First-principles data

At the optPBE-vdW level, monoclinic CaZn2PBr3 (space group Pm, monoclinic) (remark: doubtful: it relaxed to a cell whose proportions differ from the given one's by over 8%) shows a volume of 30.1 Å³ per atom. According to PET-MAD-S 1.6 (machine-learned potential), orthorhombic InAlB2Sb3P (space group Pmm2, orthorhombic) has a volume of 22.3 Å³ per atom. According to PBEsol, hexagonal Zr2Ag2AlGa (space group P-6m2, hexagonal) (remark: doubtful: it relaxed to a cell whose proportions differ from the given one's by over 8%) has a volume of 17.9 Å³ per atom. In experiments on Y2S3 (P21/m), the volume is 23.57 Å³/atom (293 K, diffraction). At the PBEsol level, orthorhombic yttrium sulfide (space group Fddd, orthorhombic) shows a volume of 25.1 Å³ per atom. Experiment gives unstrained LaBN2 (P-1) a volume of 12.64 Å³/atom (diffraction). According to PET-MAD-S 1.6 (machine-learned potential), rhombohedral LaBN2 (space group R-3m, rhombohedral) (-2.25% biaxial strain in the (10-10) plane) has a volume of 16.2 Å³ per atom. At the N12 level, Si3C2Ge (space group I-4m2) (+3% biaxial strain in the (100) plane) shows a volume of 12.8 Å³ per atom. At the r2SCAN level, tetragonal AgHI2 (space group I4/mcm, tetragonal) shows a volume of 26.3 Å³ per atom. Measurements on YSeF (Pnma) find a volume of 21.28 Å³/atom (diffraction). At the PET-MAD-S 1.6 (machine-learned potential) level, orthorhombic yttrium fluoroselenide (space group Pnma, orthorhombic) shows a volume of 21.9 Å³ per atom. At the optB88-vdW level, monoclinic HfSn2S5Se (space group Cm, monoclinic) shows a volume of 24.1 Å³ per atom. According to r2SCAN, orthorhombic KLi2F3 (space group Immm, orthorhombic) (-1.6% biaxial strain in the (010) plane) has a volume of 11.2 Å³ per atom. According to PBEsol, cubic ScHfCo4 (space group F-43m, cubic) has a volume of 12.8 Å³ per atom. At the r2SCAN level, monoclinic Cs4BiSb3N4 (space group Cm, monoclinic) shows a volume of 37.2 Å³ per atom. Experimentally, ZrGeO4 (I41/a) has a volume of 10.41 Å³/atom (diffraction). At the PBEsol level, tetragonal zirconium germanate (space group I4_1/a, tetragonal) shows a volume of 10.4 Å³ per atom. At the r2SCAN level, LaMoN2 (space group P4/mmm) shows a volume of 14.4 Å³ per atom. At the HSE06 level, monoclinic Cd2Sn2AsP2Sb (space group C2, monoclinic) shows a volume of 28.3 Å³ per atom. In experiments on BCl (P42/nmc) at ambient pressure, the volume is 22.29 Å³/atom (diffraction). At the HSE06+D3 level, tetragonal BCl (space group P4_2/nmc, tetragonal) (at 2 GPa) shows a volume of 19.6 Å³ per atom. At the LDA level, NaHSe (space group I4mm) shows a volume of 19.7 Å³ per atom. At the HSE06 level, monoclinic Ba4Se3SI4 (space group C2, monoclinic) shows a volume of 39.5 Å³ per atom. According to PET-OMAD-S (machine-learned potential), Hf2ZnCu (space group P4/mmm) has a volume of 16.9 Å³ per atom. According to r2SCAN, Mg2Zn2SSe3 (space group P3m1) has a volume of 23.6 Å³ per atom. According to r2SCAN, monoclinic CaPtAs2O8 (space group C2/m, monoclinic) (+2% biaxial strain in the (001) plane) has a volume of 13.2 Å³ per atom. According to HSE06, Mg3Hf2TiZr3Pd3 (space group Cmm2) has a volume of 19.5 Å³ per atom. At the WC level, hexagonal BaTiAs2 (space group P6_3/mmc, hexagonal) shows a volume of 23.8 Å³ per atom. At the PET-OMat-S (machine-learned potential) level, Nb2Se5 (space group C2/c) shows a volume of 24.7 Å³ per atom.